Simulation summary

Formula & Space group & System & expt. & Method & Remark & Theoretical band gap [eV] \\
\hline
β′-molybdic anhydride & P2$_1$/c & -1% biaxial strain in the (001) plane & unstrained MoO3 (Pnma): band gap 2.9 eV (crystalline) & DFT-HSE06 & - & 2.62 \\
orthorhombic BaAuSi & Pmma & - & - & rSCAN & - & 0.00 \\
Ga4PAs3 & P-4m2 & - & Ga4PAs3 (alloy, F-43m): band gap 1.72 eV (film, photoluminescence) & DFT-PBEsol & - & 0.73 \\
orthorhombic Mg$_2$GeO$_4$ (magnesium orthogermanate) & Imma & - & Mg2GeO4 (spinel, Fd-3m): optical gap 5.1 eV (film, spectroscopic ellipsometry) & B3PW91 & - & 5.18 \\
orthorhombic Cs$_2$AgAuTiS$_4$ & C222 & at 1.5 GPa & - & DFT (LDA) & - & 1.16 \\
monoclinic RbAgSb$_2$S$_4$ & C2 & on the lattice of RbKSb2S4 & - & DFT (LDA) & doubtful: a control may not isolate what it is meant to, or may not be quite as described & 1.22 \\
tetragonal In$_2$AlGaSe$_4$ & I$\bar{4}$2m & - & - & DFT-PBEsol & - & 0.00 \\
trigonal ZnHg$_7$SSe$_7$ & P3m1 & - & - & B3PW91 & - & 0.38 \\
orthorhombic Zr$_2$Ti$_2$CN & Cmmm & - & - & PBEsol+DMFT & - & 0.00 \\
RbSrRhF6 & P312 & - & - & AM05 & - & 1.79 \\
rhombohedral Hg$_4$Se$_3$Te & R$\bar{3}$m & - & - & HISS & - & 0.00 \\
orthorhombic Sr$_4$Au$_6$GaSi & Fmm2 & - & - & DFT-PBEsol & - & 0.00 \\
TaVRu2 & P4/mmm & - & - & HSE12s & - & 0.00 \\
tetragonal CaSi$_2$Al$_2$ & P4/nmm & - & CaSi2Al2 (CaSi2Al2 type, P-3m1): band gap 0 eV (a metal, no gap) & DFT-HSE06 & - & 0.00 \\
trigonal HfSn$_3$S$_4$Se$_4$ & P3m1 & - & - & HSE06+D3(BJ) & - & 1.15 \\
zinc-blende ZnS & F-43m & - & band gap 3.66 eV (zincblende, 300 K, direct) & WC & - & 2.05 \\
Cu2ZnGeTe3S & Cm & +3.6% uniaxial strain along [010], other dimensions held & - & TM & - & 0.00 \\
tetragonal Mg$_6$PtAg & I4/mmm & - & - & BLYP & - & 0.00 \\
S & C2221 & +0.75% biaxial strain in the (001) plane & unstrained S (Fddd): band gap 2.6 eV (300 K) & GLLB-SC & - & 3.16 \\
LaPt2Sn & R-3m & - & - & DFT-HSE06 & - & 0.00 \\
tetragonal KCuCl$_2$ & I$\bar{4}$2d & - & - & MS1 & - & 1.72 \\
GaAlO3 & R3m & - & GaAlO3 (alloy, R-3c): band gap 6.45 eV (film, XPS energy-loss onset) & HSE06+D3(BJ) & - & 3.61 \\
trigonal Hf$_2$SnS$_2$Se$_4$ & P3m1 & -1.5% biaxial strain in the (0001) plane & - & HISS & - & 1.17 \\
tetragonal FeNiSi$_2$ & P4/mmm & - & - & SCAN & - & 0.00 \\